Computed values

[PBE] Be₂GeO₆Ti in R3: frequency of the lowest Γ-point optical mode (negative values denote imaginary frequencies) = 107.2 cm^-1, average high-frequency dielectric constant = 4.300
[PBEsol] BN in F-43m, +1.5% uniaxial strain along [111]: cell volume per atom = 5.9 Å^3/atom [expt.: unstrained BN (F-43m): volume = 5.91 Å³/atom (diffraction)]
[r2SCAN] CuInSe2 in P-4m2, -2% biaxial strain in the (001) plane: cell volume per atom = 24.2 Å^3/atom [expt.: unstrained CuInSe2 (I-42d): volume = 24.30 Å³/atom (293 K, diffraction)]
[HSE06+D3(BJ)] Ga₂InN₆Sc₃ in Cm: computed VBM–CBM gap = 2.56 eV
[PBE+U] Al₈EuIr₄ in I4/mmm: unit-cell parameter a = 8.743 Å, lattice parameter c = 5.529 Å
[MACE-MPA-0 (machine-learned potential)] AlGa₅N₆ in R3, +0.8% uniaxial strain along [0001]: cell volume per atom = 11.6 Å^3/atom
[r2SCAN] O₆RuSr₂Ti in P4/mmm: cell volume per atom = 12.1 Å^3/atom
[PBE0@PBE] magnesium metagermanate ilmenite, at 3 GPa: computed VBM–CBM gap = 6.66 eV [expt.: MgGeO3 (Pbca) at ambient pressure: optical gap = 5.68 eV (polycrystal, 295 K, diffuse reflectance)]
[LDA] AuCu₃Sn₄ in P2/m: computed VBM–CBM gap = 0.00 eV
[PBE+U] F₇Na₂VZn in Imma: net magnetic moment μ = 0.18 μB/atom
[MACE-MPA-0 (machine-learned potential)] P₂S₆Zr in Fdd2: arithmetic mean of the Voigt and Reuss shear moduli = 3.41 GPa, Young's modulus E in the Hill approximation = 8.89 GPa, ν_VRH = 0.304, longitudinal wave speed cL in a polycrystal = 2.324 km/s, vt (polycrystal) = 1.234 km/s, Debye temperature derived from elastic moduli = 134.5 K
[PET-OMAD-S (machine-learned potential)] MoNbSe₂Te₂, two-dimensional structure: ΔHf = -0.50 eV per atom